Sc2AlInO6 (space group P21/c) / MACE-MPA-0+D3(BJ) (machine-learned potential) / volume: 10.6 Å³/atom
Ca4Sn2Se5S (space group C2) / r2SCAN meta-GGA / volume: 26.3 Å³/atom
BeHg2Te3 (space group Cmc21) / MACE-MPA-0+D3(BJ) (machine-learned potential) / volume: 30.1 Å³/atom
Y2CF2 (space group P-3m1) / r2SCAN meta-GGA / volume: 14.7 Å³/atom
Sc2InGaN4 (space group P2/m) / r2SCAN meta-GGA / volume: 11.2 Å³/atom
P2S3 (space group P21/c) / rVV10 / volume: 23.0 Å³/atom
Zn3Be3Se5Te (space group P3m1) / r2SCAN meta-GGA / volume: 20.9 Å³/atom
CdZnSnSe4 (space group I-4) / HSE06 hybrid DFT / volume: 27.8 Å³/atom
Nb2Cr3Co (space group R-3m) / DFT (PBEsol) / volume: 13.1 Å³/atom
MoNi (space group Pmma) / MS1 / volume: 12.8 Å³/atom
Ge4SnSi2C (space group Pm) / DFT-LDA / volume: 19.8 Å³/atom
Ti2Co (space group I4/mmm), at 8 GPa / OFR2 / volume: 13.3 Å³/atom [observed: Ti2Co (Fd-3m) at ambient pressure: volume 12.70 Å³/atom (diffraction)]
Ac2Lu2Te3S3 (space group Cm) / r²SCAN+D3(BJ)-ATM / volume: 29.2 Å³/atom
Ni2MoWGe4Si4 (space group C222) / DFT (PBEsol) / volume: 13.9 Å³/atom
KMgAuSe2 (space group P2/c) / HSE06 hybrid DFT / volume: 28.4 Å³/atom
In2Te5 (space group I4/m) / DFT-LDA / volume: 32.8 Å³/atom [observed: In2Te5 (C2/c): volume 35.19 Å³/atom (diffraction)]
Mg3Rh2PtIn3 (space group P-62m) / DFT-LDA / volume: 16.9 Å³/atom
Cs2Bi2O5 (space group P1) / DFT (PBEsol) / volume: 23.2 Å³/atom
CaLi2InS4 (space group I-42m) / DFT (PBEsol) / volume: 20.2 Å³/atom
PdSe2F (space group C2221), +2% uniaxial strain along [100] / HSE06 hybrid DFT / volume: 19.2 Å³/atom
B4P2AsSb (space group Pmm2), at 20 GPa / PET-OMAD-S (machine-learned potential) / volume: 12.0 Å³/atom
BaNiF6 (space group R-3m), +1% uniaxial strain along [1-100] / vdW-DF3-opt2 / volume: 13.6 Å³/atom
Mg2AgGaTe4 (space group I-42m), +3% uniaxial strain along [001] / TM / volume: 31.7 Å³/atom
MgHfZn (space group P4/nmm) / r²SCAN+SOC / volume: 19.1 Å³/atom
ZnCuIr4Sn4 (space group C2/m) / HSE06 hybrid DFT / volume: 17.8 Å³/atom
Cu2CdI4 (space group I-42m) / GFN1-xTB (tight binding) / volume: 33.4 Å³/atom
Ta2Ru (space group P-3m1) / r²SCAN-L / volume: 16.5 Å³/atom
BaLi2SiTe3Se (space group Cm) / rev-vdW-DF2 / volume: 30.2 Å³/atom
Ba2HFI2 (space group P-4m2) / PET-MAD-S 1.6 (machine-learned potential) / volume: 29.0 Å³/atom
Hf2CSi (space group P63/mmc) / HSE06 hybrid DFT / volume: 15.5 Å³/atom
Ga3AlPAs3 (space group R3m) / r2SCAN meta-GGA / volume: 22.1 Å³/atom
PbSn (space group Pmma) / WC / volume: 38.6 Å³/atom